Simulation summary

Ba5Cu2 in C2/c
functional: DFT-r2SCAN
site moments (Cu): 0.05 μB

Tl3Pu2HfSe6 in C2/m, no. 12
functional: r²SCAN+rVV10
site moments (Pu): 5.06 μB
site moments (Hf): 0.10 μB

TiTa2Nb in Fm-3m, no. 225
functional: DFT-r2SCAN
site moments (Ti): 0.74 μB
site moments (Ta): 0.18 μB
site moments (Nb): -0.20 μB

MnCo5 in P4/mmm, no. 123
functional: DFT-r2SCAN
site moments (Mn): 3.38 μB

Co21B6Sb2 in Fm-3m, no. 225
functional: DFT-r2SCAN
site moments (B): -0.08 μB

Tl2Zn3RhF12 in C2/m
functional: DFT-r2SCAN
site moments (Rh): 0.57 μB

Fe3Ni4Pd in Pmma
functional: DFT-r2SCAN
site moments (Pd): 0.30 μB

CrAm2SbO7 in Imma, no. 74
functional: r²SCAN+U
site moments (Cr): -2.49 μB

Rb2Pu3ZrO12 in R-3, no. 148
functional: r²SCAN+U
site moments (Pu): 1.92 μB

inverse Heusler TiFe2Co
functional: DFT-r2SCAN
site moments (Ti): -0.74 μB
site moments (Co): 1.56 μB

Fe2Ni6Pt in C2/m, no. 12
functional: DFT-r2SCAN
site moments (Fe): 3.15 μB
site moments (Pt): 0.35 μB

Tutton salt Tl2Mn(SeO4)2·6H2O
functional: r²SCAN+U
site moments (Mn): 4.27 μB

PbPu(BO3)2 in R-3, no. 148
functional: DFT-r2SCAN
site moments (Pu): 3.60 μB

Ta4Mo3Cr in P4/mmm, no. 123
functional: DFT-r2SCAN
site moments (Cr): 1.05 μB

Cr2FePt9 in P4/mmm, no. 123
functional: DFT-r2SCAN
site moments (Cr): 3.13 μB
site moments (Fe): 3.60 μB

C15 ZrFe2 in Fd-3m, no. 227
functional: DFT-r2SCAN
site moments (Zr): -0.72 μB
site moments (Fe): 2.51 μB
experiment: ordered moment = -0.32 μB (single crystal, for Zr, 4.2 K, polarized and unpolarized neutron diffraction), ordered moment = 1.56 μB (MgCu2 type, for Fe)

Ba3YbInS6 in R-3c, no. 167
functional: r²SCAN+rVV10
site moments (Yb): 0.75 μB
site moments (S): 0.03 μB

MnCu4Zn15 in P4/mmm, no. 123
functional: DFT-r2SCAN
site moments (Mn): 3.49 μB

RuZn2 in I41/amd
functional: DFT-r2SCAN
site moments (Ru): 0.92 μB

ZnPuF6·3H2O in C2/c, no. 15
functional: DFT-r2SCAN
site moments (Pu): 3.55 μB

Ni5Rh2Cu in I4/mmm, no. 139
functional: DFT-r2SCAN
site moments (Rh): 0.89 μB
site moments (Cu): 0.04 μB

Mo2MnFe3 in P6_3/mmc, no. 194
functional: DFT-r2SCAN
site moments (Mo): 0.04 μB
site moments (Mn): 2.92 μB

Pd5Pt2Au2 in P-1, no. 2
functional: DFT-r2SCAN
site moments (Pt): 0.34 μB
site moments (Au): 0.04 μB

NiIr2Zn5 in I4/mmm
functional: DFT-r2SCAN
site moments (Ni): 0.24 μB